Calculated properties

Task: estimate the r2SCAN meta-GGA result for v_Au^0 in Au1 Y3 Zn2 (P4/mmm, #123) (vs. pure elements, 24 atoms/cell).
Answer: E_form 2.38 eV

Task: estimate the HSE06 hybrid DFT result for orthorhombic lanthanum indate (Pnma, #62).
Answer: computed widest gap in the density of states around EF 4.326 eV and computed energy of the lowest unoccupied state relative to the highest occupied state 4.326 eV

Q: What does SOGGA give for B4 Ca2 Ni1 Rh4 (Fmmm, #69) (remark: doubtful: the average over energy may be far from the value at the Fermi level itself, and can even change the other way)?
A: The electronic DOS in a window of about ±0.4 eV centered on the Fermi energy is 0.197 states/eV per atom.

Q: What does TPSS give for Mg2 N3 Nb1 (C2/c, #15)?
A: The atomic volume is 12.4 Å³/atom.

Q: What does r2SCAN-L give for Hf12 Ir3 Pt1 (Fm-3, #202)?
A: The electronic DOS in a window of about ±0.4 eV centered on the Fermi energy is 1.092 states/eV per atom.

Q: What does BEEF-vdW give for a (100)-oriented surface of Ni6 Sc2 Si1 (C2/m, #12) (film 8.3 angstroms in thickness)?
A: The WF is 4.15 eV.

Q: What does TASK give for Li_i^0 in Co2 F6 Ra1 (P-31m, #162) (supercell of 27 atoms)?
A: The total magnetic moment per cell is 17 μ_B and the maximum local spin moment is 2.672 μ_B.

Task: estimate the DFT-LDA result for a (11-20)-oriented surface of Al2 As4 B1 In1 (R3m, #160) (film 7.9 angstroms in thickness).
Answer: ionization potential 5.08 eV

Q: What does HSE06 hybrid DFT give for In6 S12 Se1 Te2 (I4/m, #87)?
A: The computed bandgap energy is 2.43 eV.

Q: What does HSE06 hybrid DFT give for the (110) surface of HfZr2Zn3 (P4/mmm) (11.6 Å film)?
A: The WF is 4.16 eV.

Task: estimate the HSE06 hybrid DFT result for N_C (next to 3 Mo and 1 Ta) in C3 Mo1 Si1 Ta1 (P3m1, #156) (on 1 of 12 sublattice sites).
Answer: ΔE_sub -1.49 eV

Task: estimate the DFT (PBEsol) result for Ca6 Ge1 O2 Si1 (Fm-3m, #225).
Answer: ΔHf -1.59 eV/atom

Q: What does r2SCAN meta-GGA give for Mn1 O4 Sb1 (P2/c, #13)?
A: The highest phonon frequency at q = 0 for the cell used in the calculation is 732.1 1/cm and the maximum local spin moment is 3.463 μ_B.

Q: What does r2SCAN+SOC give for a (11-20)-oriented surface of C2 In2 Ta1 Ti3 (P3m1, #156) (film 6.2 angstroms in thickness) (remark: doubtful: it includes the strain energy of another functional's geometry)?
A: The surface formation energy is 2.34 J/m².

Q: What does r2SCAN meta-GGA give for Pd substituting for Ru in TiTa3RuCo7 (R3m) (1 in 4) (remark: doubtful)?
A: The total magnetic moment per cell is 40.45 μ_B.

Task: estimate the DFT (PBEsol) result for a (010)-oriented surface of Co1 Ge2 Zr2 (C2/m, #12) (film 5.9 angstroms in thickness).
Answer: electronic DOS in a window of about ±0.2 eV centered on the Fermi energy 1.098 states/eV per atom

Task: estimate the DFT (PBEsol) result for a (100) thin film of Ag1 Hf1 Nb1 (thickness ~8 Å, Au replacing the outermost Ag atoms).
Answer: computed bandgap energy 0.00 eV

Task: estimate the r2SCAN meta-GGA result for Al_Ge in Ge1 Ir2 La1 Sn1 (P4/nmm, #129) (on 1 of 8 sublattice sites).
Answer: ΔE_sub -0.18 eV

Task: estimate the rMS-RPBEl result for Zn_i^0 in F1 Sb1 Sr1 Zn1 (P4/nmm, #129) (supercell of 32 atoms) (remark: doubtful).
Answer: total magnetic moment per cell 0.222 μ_B and maximum local spin moment 0.044 μ_B

Task: estimate the DFT (PBEsol) result for a (100)-oriented surface of As2 Gd1 Ni4 (P42/mnm, #136) (film 14.4 angstroms in thickness).
Answer: mean NN distance 2.411 Å, separation of the film's two opposite outermost atomic planes 14.06 Å and smallest interatomic separation 2.246 Å

Task: estimate the r2SCAN+rVV10 result for Co_B^0 in B1 Co1 Mg1 (P4/nmm, #129) (vs. pure elements, 24 atoms/cell).
Answer: E_form 2.60 eV

Q: What does HSE06 hybrid DFT give for Co1 Hf3 Ta1 Zr1 (Imm2, #44) (remark: doubtful: it includes the strain energy of another functional's geometry)?
A: The energy relative to the composition-weighted average of ZrHf4Co and ZrTa4Co in their P4/mmm forms is -130.1 meV/atom.

Q: What does r2SCAN+rVV10 give for Hf1 Ni4 Ti1 (F-43m, #216)?
A: The electronic DOS in a window of about ±0.4 eV centered on the Fermi energy is 1.003 states/eV per atom.

Q: What does r2SCAN meta-GGA give for a (110)-oriented surface of Au1 C2 Na1 (P4/mmm, #123) (film 10.5 angstroms in thickness)?
A: The EA is 3.89 eV.

Q: What does vdW-DF-cx give for a (100)-oriented surface of Co1 Si1 Zr1 (Pnma, #62) (film 9.6 angstroms in thickness) (remark: doubtful: it includes the strain energy of another functional's geometry)?
A: The surface formation energy is 2.81 J/m².

Task: estimate the r2SCAN+D3(BJ)-ATM result for the (110) surface of BaAuO2 (C2/m) (14.7 Å film) (remark: doubtful: it includes the strain energy of another functional's geometry).
Answer: surface formation energy 1.28 J/m²

Q: What does DFT (PBEsol) give for Br6 Ge1 Rb1 Sb1 (P312, #149) (remark: without LO-TO splitting)?
A: The top zone-centre optical mode is 190 1/cm.

Task: estimate the HISS result for nickel oxide (NiO) (Fm-3m, #225) (remark: not the ground state).
Answer: computed widest gap in the density of states around EF 4.169 eV, computed energy of the lowest unoccupied state relative to the highest occupied state 4.169 eV and maximum local spin moment 1.782 μ_B
In experiments on NiO (Fm-3m), the band gap is 3.7 eV (rock salt) and the ordered moment is 2.2 μB (for Ni, 300 K, magnetic X-ray scattering).

Q: What does HSE06 hybrid DFT give for v_C^0 in C1 Ge3 Si3 Sn1 (Pmm2, #25) (vs. pure elements, 32 atoms/cell) (remark: doubtful: it includes the strain energy of another functional's geometry)?
A: The E_form is 0.49 eV.

Task: estimate the r2SCAN meta-GGA result for a (010)-oriented surface of In5 P4 Sb1 (Imm2, #44) (film 10.6 angstroms in thickness).
Answer: EA 4.09 eV

Task: estimate the HSE06 hybrid DFT result for a (11-20)-oriented surface of C1 Ge5 Si4 (R3m, #160) (film 3.8 angstroms in thickness).
Answer: computed min. direct gap 0.422 eV

Task: estimate the HSE06 hybrid DFT result for Nb_Hf^0 (site 2 of 3) in Hf3 N6 Nb1 Ta2 (P3m1, #156) (supercell of 48 atoms).
Answer: electronic DOS in a window of about ±0.4 eV centered on the Fermi energy 0.225 states/eV per atom